DFT results

HSE06@PBE run on CLYC (Cs2LiYCl6) finished: theoretical band gap Eg = 6.54 eV; vs observed: band gap = 7.5 eV (estimate from optical spectroscopy)
WC run on Hf1 Mn1 O6 Sr2 [P4/mmm], lattice fixed to that of Sr2HfTiO6 finished: theoretical band gap Eg = 0.00 eV